First-principles data

formula, space group, system, method, remark, computed lowest direct band-gap energy E_dir [eV], lab value
trigonal ordered In0.5Ga0.5P(11-20) surface, P3m1, 6.0 Å thick layer, HSE06@PBE, -, 2.116, "bulk In0.5Ga0.5P (alloy, F-43m): band gap = 1.9 eV (298 K, direct, random alloy (disordered Ga/In))"
cubic indium mononitride(110) surface, F-43m, 3.6 Å thick layer, HSE06, -, 2.017, "bulk InN (zincblende, F-43m): band gap = 0.61 eV (direct)"
trigonal Cu2InAlO4, P-3m1, -, HSEsol, -, 3.099, -
orthorhombic Sc2AlN3(001) surface, Immm, 18.5 Å thick layer, LDA, -, 0.668, -
trigonal ZrSSe, P3m1, "isolated sheet, 1L", HSE06@PBE, -, 2.373, -
monoclinic ordered In0.75Ga0.25As(010) surface, Cm, 6.3 Å thick layer, PBEsol, -, 0.720, "bulk In0.75Ga0.25As (alloy, F-43m): band gap = 0.57 eV (13 K, photoluminescence)"
orthorhombic hafnium germanate(100) surface, Cmmm, 9.7 Å thick layer, PBE0@PBE, -, 3.303, -
InBP2, -, "(11-20)-oriented film, ~7 Å thick, indexed on the ordered crystal's axes", r2SCAN, -, 1.193, -
tetragonal lanthanum copper oxyselenide, P4/nmm, -, HSE06, -, 2.769, band gap = 2.8 eV (direct)
trigonal Al4PBi2Sb(11-20) surface, P3m1, 6.5 Å thick layer, r2SCAN, -, 0.512, -
rhombohedral ZnSnBr6, R3, -, PBE+D3, -, 1.693, -
monoclinic HfSnS4, C2/m, "isolated sheet, 2 layers thick", rSCAN, -, 1.295, -
monoclinic ordered Hf0.5Zr0.5O2, P2_1, -, HSE06@PBE, -, 5.707, -
monoclinic ordered LiCl0.75Br0.25(010) surface, C2/m, 9.1 Å thick layer, HSE06@PBE, -, 5.879, -
orthorhombic tridymite (SiO2), C2221, "(110) surface, 13.2 Å film", r2SCAN, -, 2.410, "bulk SiO2 (P42/mnm): optical gap = 8.75 eV (single crystal, 290 K, optical absorption threshold)"
β-gallium sesquioxide(100) surface, C2/m, 18.2 Å thick layer, LDA, -, 1.813, "bulk Ga2O3 (β, C2/m): smallest direct gap = 4.9 eV (ARPES)"
zinc-blende GaN, F-43m, "(110) surface, 4.8 Å film", HSE06, -, 2.739, "bulk GaN (cubic, F-43m): band gap = 3.3 eV"
beta-gallium monosulfide, P6_3/mmc, "isolated sheet, 3 layers thick", LDA, -, 1.824, "bulk GaS (hexagonal, P63/mmc): smallest direct gap = 3.05 eV"
tetragonal WO3, P4/ncc, "(100) surface, 13.1 Å film", HSE06, -, 2.327, "bulk WO3 (P21/c): smallest direct gap = 3.5 eV (direct optical gap, photoelectrochemical)"
KCaCO3F, -, "(11-20)-oriented film, t ≈ 8 Å, outermost O atoms replaced with Se", HSE06, -, 3.735, -
Janus SnSSe, P3m1, -, HSE06, -, 2.073, -
rhombohedral ordered Cd0.2Zn0.8S(11-20) surface, R3m, 5.8 Å thick layer, LDA, -, 2.644, "Cd0.2Zn0.8S (alloy, F-43m): band gap = 3.25 eV (film, 190 nm, optical absorption)"
monoclinic SnGeS2Se2, Pm, "isolated sheet, 1L", LDA, -, 0.334, -
rhombohedral CaZnO2, R-3m, -, HSE03, -, 3.701, -
Ge2BiSbTe5, Cm, -, PBE, doubtful: the gap is so narrow that the bands may be crossed or inverted, 0.193, -
trigonal InGaSSe, P3m1, "isolated sheet, 4 layers thick", HSE06@PBE, -, 1.494, -
rock-salt aluminium nitride(110) surface, -, 21.5 Å thick layer, BLYP, -, 1.407, "AlN (F-43m): smallest direct gap = 5.93 eV (film, spectroscopic ellipsometry)"
monoclinic Ge4S2SeTe, Pm, -, HSE06@PBE, -, 0.513, -
Li2PdO2, Immm, "(010) surface, 7.6 Å film", HSE06@PBE, -, 3.298, -
monoclinic gallium sesquiselenide(010) surface, -, 17.5 Å thick layer, HSE06@PBE, -, 2.156, "bulk Ga2Se3 (β, Cc): band gap = 1.98 eV (300 K, electrical)"
orthorhombic Al3PN2, Cmc2_1, -, PBE+D3(BJ), -, 2.632, -
orthorhombic ordered Ga0.2Al0.8As, Imm2, -, r2SCAN, -, 1.895, -